First-principles data

* MoAsBr (P$\bar{6}$m2): LAK calculated band gap 0.00 eV
* PdNi (P$\bar{6}$m2): PBEsol (remark: without LO-TO splitting) highest-frequency Γ mode without LO–TO splitting 262 1/cm
* Ca$_3$In (Fm$\bar{3}$m): WC cell volume per atom 31.0 Å³ per atom
* IrPt (R$\bar{3}$m), +3% biaxial strain in the (10-10) plane, other dimensions held: PBEsol softest optical mode frequency at q = 0 (negative if unstable) 93.07 1/cm
* rock-salt MgO: GW (G0W0@LDA) calculated band gap 7.19 eV [experiment: band gap 7.8 eV]
* In$_3$B$_5$As$_8$ (Pm): r2SCAN In-site bond distance averaged over the first neighbor shell 2.618 angstrom
* huntite-type YGa$_3$B$_4$O$_{12}$: PBEsol calculated band gap 4.58 eV
* ordered W$_{0.75}$Mo$_{0.25}$O$_3$ (I4mm), +2% uniaxial strain along [110], other dimensions held: LDA (remark: doubtful: the gap is so narrow that the bands may be inverted) effective mass of electrons 0.22 m_0
* Ba$_2$SbTaO$_6$ (P4/mmm): PBE cell volume per atom 15.6 Å³ per atom
* WVP2Cl2 (P-6m2): rev-vdW-DF2 density 6.104 g/cm³, average distance from each atom to its closest neighbor 2.490 angstrom, unit-cell parameter a 2.952 angstrom, cell length c 13.25 angstrom, mean bond length between the V site and its 6 nearest neighbours 2.454 angstrom
* In$_4$GaAlP$_6$ (Cm), +3% uniaxial strain along [100]: PBEsol cell volume per atom 23.8 Å³ per atom
* LiLa$_4$NiO$_8$ (Cmmm): PBE+U unit-cell parameter a 5.341 angstrom, cell length b 12.88 angstrom, cell length c 5.346 angstrom
* tetragonal ZrO$_2$, +1.2% biaxial strain in the (001) plane: PBE softest optical mode frequency at q = 0 (negative if unstable) 30.80 1/cm, relative permittivity ε$_r$ (electronic contribution, averaged over directions) 5.512, polarization-averaged long-wavelength refractive index 2.348, optical anisotropy Δn (n$_e$ − n$_o$) -0.188 [experiment: ZrO2 (tetragonal, P42/nmc): refractive index 2.05 (film, visible region, approximate); unstrained ZrO2 (phase not stated): size of the birefringence 0.07; unstrained ZrO2 (tetragonal, P42/nmc): electronic permittivity 4.9 (average over directions)]
* Ca2Sc2CAs2 (P-6m2), +3.6% uniaxial strain along [0001], other dimensions held: PBE strain energy per atom 9.687 meV/atom, uniaxial stress (+ tensile, − compressive) 3.594 GPa
* B2 W$_{0.5}$Mo$_{0.5}$: PBEsol (remark: without LO-TO splitting) highest-frequency Γ mode without LO–TO splitting 189 1/cm
* ordered W$_{0.5}$Mo$_{0.5}$S$_2$ (Pm), +2.4% biaxial strain in the (001) plane: PBE+D3(BJ) cell volume per atom 18.0 Å³ per atom
* Nb$_3$CoPd$_2$Ge$_3$ (Amm2): PBE electronic density of states near the Fermi level (within about 0.2 eV) 0.803 states/eV per atom
* MnRhAs (P$\bar{6}$2m): LAK electronic density of states near the Fermi level (within about 0.2 eV) 0.577 states/eV per atom, spin polarization near E$_F$ -28.13 %, max. atomic spin moment m$_s$ 4.010 Bohr magnetons [experiment: ordered moment 3.55 μB (for Mn, roughly, at 6 K, by neutron diffraction)]
* 1T-HfS2 (P-3m1): HSE06 calculated band gap 1.64 eV [experiment: band gap 1.96 eV (indirect)]
* GeSSe, sheet: HSE06 calculated band gap 0.81 eV
* TiSiC$_2$ (P3m1): PBE Debye temperature from elastic constants 706.9 K
* SnSb$_2$Te$_4$, freestanding sheet: PBE ionization energy 4.91 eV
* ordered In$_{0.5}$Ga$_{0.5}$Sb (Ima2): WC energy per atom referenced to the R3m atomic arrangement -2.885 meV/atom
* ordered MgS$_{0.75}$Te$_{0.25}$ (Cm): PET-MAD-S 1.6 (machine-learned potential) compression modulus 51 GPa